Within PBE, B8 MgTe is found to have a volume of 26.7 Å³/atom. In experiments on MgTe (P63mc), the volume is 33.00 Å³/atom (diffraction).
Within PBEsol, cubic Ni<sub>3</sub>O<sub>4</sub> (Fd-3m, cubic) is found to have a volume of 9.2 Å³/atom.
Within PBE, rhombohedral CdSiO<sub>3</sub> (R32, rhombohedral) is found to have a volume of 10.6 Å³/atom. As measured, CdSiO3 (P21/c) has a volume of 12.62 Å³/atom (293 K, diffraction).
Al2GeSiO7 (Cm) was studied in SevenNet-l3i5+D3(BJ) (machine-learned potential), where its volume equals 10.5 Å³/atom.
monoclinic TiZrHfGeO<sub>8</sub> (P2, monoclinic) was studied in PBE, where its volume equals 12.9 Å³/atom.
Within r2SCAN, orthorhombic InMgBa<sub>2</sub>Ge<sub>2</sub> (Pmm2, orthorhombic) is found to have a volume of 31.5 Å³/atom.
Within PBEsol, L12 MnPt3 (Pm-3m) is found to have a volume of 14.5 Å³/atom. In the lab, it shows a volume of 14.83 Å³/atom (diffraction).
triclinic SnGeBi<sub>4</sub>Te<sub>8</sub> (P-1, triclinic) was studied in rVV10, where its volume equals 34.8 Å³/atom.
monoclinic Mo<sub>6</sub>W (C2/m, monoclinic) was studied in PET-MAD-S 1.6 (machine-learned potential), where its volume equals 15.9 Å³/atom.
Within MACE-MPA-0 (machine-learned potential), cubic Sn<sub>4</sub>Co<sub>8</sub>V<sub>3</sub>Ti (Pm-3m, cubic) is found to have a volume of 13.6 Å³/atom.
orthorhombic WTa<sub>2</sub>Si<sub>6</sub> (C222, orthorhombic) was studied in SevenNet-0 (machine-learned potential), where its volume equals 14.3 Å³/atom.
B3 AlSb was studied in PBE, where its volume equals 30.1 Å³/atom. Measurements on it find a volume of 28.86 Å³/atom (diffraction).
Within PBE, monoclinic Nb<sub>3</sub>TaAsP<sub>3</sub> (Cm, monoclinic) is found to have a volume of 16.4 Å³/atom.
Hf2Ti6C5 (R-3m) was studied in r2SCAN, where its volume equals 13.0 Å³/atom.
cubic Cu<sub>3</sub>Li (Pm-3m, cubic) was studied in PBE, where its volume equals 12.2 Å³/atom.
cubic Cd<sub>3</sub>ZnO<sub>4</sub> (P-43m, cubic) was studied in PBEsol, where its volume equals 15.1 Å³/atom.